| Compound | Space group | Case | Functional | Result | lab value |
|---|---|---|---|---|---|
| Cu2HgS2Se2Sn | #42 | Cl incorporated on the Se sublattice (Cl_{Se}), x_Cl = 12.5% | r2SCAN | lattice parameter along the a axis 8.038 Å; b lattice parameter 8.056 Å; cell length c 11.39 Å; avg. dopant–NN distance (4 neighbors) 2.686 Å; change in average atomic volume 0.324 % | - |
| Ir3PtSi4Y2 | #115 | - | r2SCAN | lattice parameter along the a axis 4.090 Å; cell length c 9.968 Å | - |
| rhombohedral BiAlO3 | R3c | In substituting for Al, 1 in 8 | r2SCAN | lattice parameter along the a axis 5.447 Å; cell length c 13.55 Å; avg. dopant–NN distance (6 neighbors) 2.112 Å; change in average atomic volume 4.297 % | - |
| Sc2GaAlN4 | P2/m | Cd substituting for Al, 1 in 4 | r2SCAN | lattice parameter along the a axis 5.283 Å; b lattice parameter 3.112 Å; cell length c 5.389 Å; avg. dopant–NN distance (6 neighbors) 2.277 Å; change in average atomic volume 3.047 % | - |
| Cu4PdU | #216 | Ti incorporated on the U sublattice (Ti_{U}), x_Ti = 25% | r2SCAN | lattice parameter along the a axis 6.911 Å; avg. dopant–NN distance (16 neighbors) 2.865 Å; change in average atomic volume -2.719 % | - |
| corundum-type divanadium trioxide | #167 | Br incorporated on the O sublattice (Br_{O}), 1 out of 24 | r2SCAN | lattice parameter along the a axis 5.039 Å; cell length c 14.14 Å; avg. dopant–NN distance (4 neighbors) 2.372 Å; change in average atomic volume 4.244 % | - |
| HfTe5 | Cm | - | HSE06+D3 | lattice parameter along the a axis 13.91 Å; b lattice parameter 3.945 Å; cell length c 8.977 Å; density 6.945 g cm⁻³; mean nearest-neighbour (NN) spacing 2.889 Å; β angle of the conventional unit cell 127.6 degrees | HfTe5 (Cmcm): density = 6.858 g/cm³ (X-ray lattice constants) |
| NiAs-type aluminium arsenide | #194 | - | r2SCAN | lattice parameter along the a axis 3.756 Å; cell length c 5.914 Å | - |
| RuTa3 | #123 | Fe incorporated on the Ru sublattice (Fe_{Ru}), 1 out of 8 | PBEsol | lattice parameter along the a axis 3.180 Å; cell length c 6.484 Å; avg. dopant–NN distance (8 neighbors) 2.720 Å; change in average atomic volume -0.479 % | - |
| AsBiScY | #160 | - | r2SCAN | lattice parameter along the a axis 4.150 Å; cell length c 20.71 Å; density 6.737 g cm⁻³; mean nearest-neighbour (NN) spacing 2.878 Å; Bi–neighbour distance averaged over the 6 closest atoms 3.056 Å | - |
| FePt3 | P4/mmm | Zn substituting for Pt (site 2 of 2), 1 in 24 | r2SCAN | lattice parameter along the a axis 3.909 Å; cell length c 3.821 Å; avg. dopant–NN distance (12 neighbors) 2.727 Å; change in average atomic volume -0.343 % | - |
| BiZr | #129 | - | r2SCAN | lattice parameter along the a axis 4.002 Å; cell length c 6.461 Å; density 9.636 g cm⁻³; mean nearest-neighbour (NN) spacing 3.018 Å; separation of the closest pair of atoms 3.018 Å | - |
| HfIr2Zn | #225 | Li incorporated on the Zn sublattice (Li_{Zn}), 1 out of 8 | r2SCAN | lattice parameter along the a axis 6.263 Å; avg. dopant–NN distance (8 neighbors) 2.701 Å; change in average atomic volume -0.304 % | - |
| AsFe2PSr | #107 | Pb incorporated on the As sublattice (Pb_{As}), 1 out of 5 | r2SCAN | lattice parameter along the a axis 3.876 Å; cell length c 11.68 Å; avg. dopant–NN distance (4 neighbors) 2.544 Å; change in average atomic volume 2.443 % | - |
| HfIn3Pd4 | #139 | - | r2SCAN | lattice parameter along the a axis 4.657 Å; cell length c 12.93 Å; density 11.24 g cm⁻³; mean nearest-neighbour (NN) spacing 2.824 Å; separation of the closest pair of atoms 2.816 Å | - |
| Ba4In2Zn | #139 | Al incorporated on the In sublattice (Al_{In}), 1 out of 8 | r2SCAN | lattice parameter along the a axis 8.468 Å; cell length c 8.224 Å; avg. dopant–NN distance (8 neighbors) 3.602 Å; change in average atomic volume -0.561 % | - |
| Al3Ga2In2P7 | #1 | - | r2SCAN | lattice parameter along the a axis 3.946 Å; b lattice parameter 5.582 Å; cell length c 14.26 Å | - |
| Ni3RuSi4 | #146 | Ge incorporated on the Si sublattice (Ge_{Si}) (next to 6 Ni, 1 Ru and 6 Si), 1 out of 16 | r2SCAN | lattice parameter along the a axis 6.363 Å; cell length c 7.947 Å; avg. dopant–NN distance (13 neighbors) 2.635 Å; change in average atomic volume 0.750 % | - |
| ordered In0.125Al0.875As | #160 | - | r2SCAN | lattice parameter along the a axis 4.050 Å; cell length c 79.48 Å | - |
| AgSc2Si2 | #127 | Zr incorporated on the Sc sublattice (Zr_{Sc}), 1 out of 12 | PBEsol | lattice parameter along the a axis 6.593 Å; cell length c 3.975 Å; avg. dopant–NN distance (15 neighbors) 3.088 Å; change in average atomic volume -0.085 % | - |
| Ba2CdO6Te | #148 | - | HSE06 | lattice parameter along the a axis 5.925 Å; cell length c 14.44 Å | - |
| MgZn3O4 | Cmmm | - | HSE06 | lattice parameter along the a axis 6.029 Å; b lattice parameter 8.525 Å; cell length c 3.019 Å | - |
| MoCuAl4 | P4/mmm | Mn substituting for Cu, 1 in 4 | r2SCAN | lattice parameter along the a axis 3.990 Å; cell length c 6.514 Å; avg. dopant–NN distance (8 neighbors) 2.549 Å; change in average atomic volume 1.578 % | - |
| Ge2Sc2Te5 | #160 | - | r2SCAN+rVV10 | lattice parameter along the a axis 4.083 Å; cell length c 54.24 Å | - |
| 4Hb-TaSe2 | P63/mmc | Si substituting for Se (site 1 of 2), 1 in 24 | r2SCAN+rVV10 | lattice parameter along the a axis 3.471 Å; cell length c 24.99 Å; avg. dopant–NN distance (3 neighbors) 2.518 Å; change in average atomic volume -1.042 % | - |
| Ge3Se4 | C2/m | - | r2SCAN | lattice parameter along the a axis 14.50 Å; b lattice parameter 3.759 Å; cell length c 6.592 Å; density 5.504 g cm⁻³; mean nearest-neighbour (NN) spacing 2.637 Å; β angle of the conventional unit cell 116.3 degrees | - |
| Pt3Rb2S4 | #69 | - | r2SCAN | lattice parameter along the a axis 6.406 Å; b lattice parameter 10.92 Å; cell length c 13.08 Å | a = 6.39, b = 10.84, c = 13.3 Å (diffraction, on the paper's own axes) |
| C5NbSi4 | #119 | B incorporated on the C sublattice (B_{C}) (site 2 of 3), 1 out of 25 | r2SCAN | lattice parameter along the a axis 3.138 Å; cell length c 22.82 Å; avg. dopant–NN distance (4 neighbors) 1.931 Å; change in average atomic volume 0.982 % | - |
| CaIr4Y | #216 | - | r2SCAN | lattice parameter along the a axis 7.532 Å | - |
| Al3CuLa3Pd2 | #157 | Zr incorporated on the La sublattice (Zr_{La}), 1 out of 9 | PBEsol | lattice parameter along the a axis 7.190 Å; cell length c 4.123 Å; avg. dopant–NN distance (11 neighbors) 3.047 Å; change in average atomic volume -2.246 % | - |
| BaCeN2 | #194 | - | PBEsol | lattice parameter along the a axis 3.642 Å; cell length c 12.48 Å | a = 3.651, c = 12.66 Å (X-ray and neutron powder diffraction) |
| Cu3Au-type Ir3Nb | - | Ag incorporated on the Nb sublattice (Ag_{Nb}), x_Ag = 12.5% | r2SCAN | lattice parameter along the a axis 3.905 Å; avg. dopant–NN distance (12 neighbors) 2.792 Å; change in average atomic volume 0.076 % | - |